Calculated properties

MgZnS2 (space group Pmn21), Cd substituting for Zn, 1 in 16 by hybrid DFT (HSE06) → calculated widest gap near the Fermi level 3.862 eV, calculated gap between filled and empty levels 3.862 eV
rock-salt CdS (space group Fm-3m) by r²SCAN50 → calculated widest gap near the Fermi level 3.859 eV, calculated gap between filled and empty levels 3.859 eV [experiment: CdS (wurtzite, zincblende): band gap = 2.42 eV (300 K, direct)]
ordered Ga0.25Al0.75N (space group P-4m2) by PBEsol+SOC → calculated widest gap near the Fermi level 3.119 eV, calculated gap between filled and empty levels 3.119 eV [experiment: Ga0.25Al0.75N (alloy, wurtzite, P63mc): band gap = 5.25 eV (film, 300 K, deep-UV photoluminescence)]
SrCu2O2 (space group I41/amd), Nb substituting for Sr, 1 in 6 by hybrid DFT (HSE06) → calculated widest gap near the Fermi level 0.619 eV, calculated gap between filled and empty levels 0.000 eV [experiment: undoped SrCu2O2 (tetragonal, I41/amd): band gap = 3.3 eV (direct)]